{"formula": "gamma-Y2Si2O7", "sg": "P21/c", "xc": "DFT (r2SCAN)", "cell volume per atom [Å³/atom]": 12.9, "experimental value": "Y2Si2O7 (C2/m): volume 12.91 Å³/atom (100 K, diffraction)"}
{"formula": "SrGaGeH", "sg": "P3m1", "xc": "DFT (r2SCAN)", "cell volume per atom [Å³/atom]": 19.2}
{"formula": "TiSi", "sg": "Cmmm", "xc": "MACE-MPA-0 (machine-learned potential)", "cell volume per atom [Å³/atom]": 14.4}
{"formula": "MoP2", "sg": "C2/m", "xc": "DFT-PBE", "cell volume per atom [Å³/atom]": 14.7}
{"formula": "HfZrTi6Si8", "sg": "Cmmm", "xc": "MACE-MPA-0 (machine-learned potential)", "cell volume per atom [Å³/atom]": 15.3}
{"formula": "TaWMo2Si8", "sg": "Cmm2", "xc": "DFT-PBEsol", "cell volume per atom [Å³/atom]": 13.6}
{"formula": "LaRhGe3", "sg": "I4mm", "xc": "DFT-PBE", "cell volume per atom [Å³/atom]": 20.2}
{"formula": "MoCo2B4", "sg": "Immm", "xc": "DFT-PBE", "cell volume per atom [Å³/atom]": 8.2, "experimental value": "volume 8.34 Å³/atom (diffraction)"}
{"formula": "ordered In1.5Al0.5O3", "sg": "R3", "xc": "DFT (LDA)", "cell volume per atom [Å³/atom]": 11.2}
{"formula": "YScB4", "sg": "Immm", "xc": "MACE-MPA-0 (machine-learned potential)", "cell volume per atom [Å³/atom]": 10.9}
{"formula": "zircon (ZrSiO4)", "xc": "rigid-ion Morse (force field)", "cell volume per atom [Å³/atom]": 10.9, "experimental value": "volume 10.90 Å³/atom (diffraction)"}
{"formula": "wurtzite ZnTe", "xc": "DFT-PBE", "cell volume per atom [Å³/atom]": 29.5, "experimental value": "volume 27.59 Å³/atom (diffraction)"}
{"formula": "delta-WN", "xc": "DFT (r2SCAN)", "cell volume per atom [Å³/atom]": 10.2, "experimental value": "volume 10.23 Å³/atom (diffraction)"}
{"formula": "zincblende CdSe", "xc": "PET-OMat-S (machine-learned potential)", "cell volume per atom [Å³/atom]": 29.9, "experimental value": "CdSe (P63mc): volume 28.05 Å³/atom (diffraction)"}
{"formula": "RhAuPb4", "sg": "I422", "xc": "DFT-PBEsol", "cell volume per atom [Å³/atom]": 23.3}
{"formula": "La3Pb7", "sg": "Cmmm", "xc": "DFT-PBEsol", "cell volume per atom [Å³/atom]": 29.5}
{"formula": "SnSe2", "sg": "Fd-3m", "xc": "DFT-PBEsol", "cell volume per atom [Å³/atom]": 26.4, "experimental value": "SnSe2 (P-3m1): volume 25.74 Å³/atom (diffraction)"}
{"formula": "alpha-quartz GeO2", "sg": "P3_221", "xc": "DFT-PBE", "cell volume per atom [Å³/atom]": 14.4, "experimental value": "volume 13.54 Å³/atom (298 K, diffraction)"}
{"formula": "gray Se", "xc": "DFT-PBE", "cell volume per atom [Å³/atom]": 29.6, "experimental value": "volume 26.10 Å³/atom (diffraction)"}
{"formula": "face-centered cubic Li", "xc": "MEAM (force field)", "cell volume per atom [Å³/atom]": 21.3, "experimental value": "volume 21.35 Å³/atom (diffraction)"}
{"formula": "ordered Cd0.5Zn0.5S0.5Se0.5", "sg": "R3m", "xc": "Stillinger-Weber (force field)", "cell volume per atom [Å³/atom]": 23.8}
{"formula": "body-centered cubic Ag", "xc": "DFT-PBEsol", "cell volume per atom [Å³/atom]": 16.7, "experimental value": "Ag (Fm-3m): volume 17.06 Å³/atom (diffraction)"}
{"formula": "LiBeP", "sg": "P4/nmm", "xc": "DFT-PBE", "cell volume per atom [Å³/atom]": 13.0, "experimental value": "volume 13.15 Å³/atom (diffraction)"}
{"formula": "β-Ge3N4", "xc": "DFT-PBE", "cell volume per atom [Å³/atom]": 12.7}